Calculated properties

1. rock-salt RbI: r2SCAN polycrystalline P-wave velocity 2.301 km/s, isotropic aggregate VS 1.260 km/s, θD from elastic constants 113.0 K; vs measured: longitudinal speed of sound = 2.24 km/s (298 K), transverse speed of sound = 1.179 km/s (NaCl structure, polycrystal, derived from elastic constants and density, VRH average), Debye temperature = 115 K (measured at about half the Debye temperature)
2. ZrTiSnS6 (P3m1): HSE06+D3(BJ) (remark: without LO-TO splitting) ω_max(Γ) 393 1/cm
3. Zn6S2Se3Te (P3m1): HSE06 calculated bandgap 1.32 eV
4. KCdP (P63/mmc): vdW-DF3-opt1 single-crystal elastic constant C33 32.51 GPa, single-crystal elastic constant C44 16.86 GPa, Poisson's ratio (Hill) 0.227, polycrystalline P-wave velocity 4.139 km/s, isotropic aggregate VS 2.461 km/s, θD from elastic constants 271.0 K
5. Pb2Cd3S3Te2 (R3m): r2SCAN (remark: doubtful: the gap is so narrow that the bands may be inverted) electron band mass 0.31 mₑ
6. Ti3Pt (Pm-3n): PET-OMat-S (machine-learned potential) V/N 16.0 Å³/atom; vs measured: volume = 15.91 Å³/atom (diffraction)
7. PbFCl-type BaFBr: LDA calculated bandgap 4.65 eV; vs measured: optical gap = 7.6 eV (excitation spectrum threshold)
8. Y3GeS2 (P-3m1): PBEsol phonon contribution to the basal-plane electrical resistivity at 300 K 39.27 uOhm cm, ρc (phonon-limited, 300 K) 37.24 uOhm cm, electron-phonon interaction constant lambda 0.416, electron mean free path at 300 K 5.612 nm
9. ZrSe2 (Pnma): r2SCAN V/N 21.2 Å³/atom
10. ZnCN2 (R-3m): vdW-DF-cx bulk modulus B0 126 GPa
11. La2Ge2Se (R-3m), +1.5% shear strain between [0001] and [11-20]: PBEsol lowest optical phonon frequency at Γ (imaginary shown as negative) 92.79 1/cm
12. Pb3SnTe4 (C2/m): r2SCAN V/N 34.2 Å³/atom